Computed values

Calculations on Al3As2InSb2(11-20) surface (#160) (film thickness 10.6 Å) with DFT-LDA yield an electron affinity of 4.39 eV.
Calculations on Ca2O3V (#71) with DFT (PBEsol) yield a maximum local spin moment of 2.103 μB.
With DFT (PBEsol), we obtain for CaNbO4 (#2) a computed Eg of 3.15 eV.
Calculations on Cl4Cu2Zn(101) surface (#121) (film thickness 4.7 Å) with r2SCAN meta-GGA yield a computed Eg of 2.55 eV.
Calculations on the (010) surface of NiCu5 (Amm2) (7.5 Å film) with HSE06 hybrid DFT yield an E_vac − EF of 4.20 eV.
Calculations on β-strontium cyanamide with HSE06 hybrid DFT yield an a of 3.984 Å, a lattice parameter c of 15.06 Å, a ρ of 3.072 g/cm^3, a mean NN distance of 1.578 Å and a closest atom–atom distance of 1.225 Å. Experiment gives it a = 3.973, c = 15.028 Å (293 K, diffraction).
With HSEsol, we obtain for CdCo2F6(10-10) surface (#162) (film thickness 9.0 Å) a maximum local spin moment of 2.727 μB.
With PET-OMat-S (machine-learned potential), we obtain for AsNdORu(100) surface (#129) (film thickness 4.0 Å) a surface formation energy of 1.29 J/m2.
With r2SCAN meta-GGA, we obtain for Ag substituting for Zn in ZnAl2GeN4 (I-42m) (1 in 5) a substitution energy of 3.92 eV.
With PET-MAD-S 1.6 (machine-learned potential), we obtain for AuIn2Pd8(001) surface (#12) (film thickness 12.1 Å) a surface formation energy of 1.50 J/m2.
With r²SCAN+SOC, we obtain for a Sc-for-Ca substitution in Ca2In8Sn (#65) (site fraction 1/6) (remark: doubtful: it includes the strain energy of another functional's geometry) a substitution energy of 0.19 eV.
Calculations on neutral Xe at an interstitial site in filled skutterudite BaOs4Sb12 (34-atom supercell, referenced to the pure elements) with DFT (PBEsol) (remark: doubtful: the cell, or its vacuum, may be too small for this result) yield an energy of formation of 6.94 eV.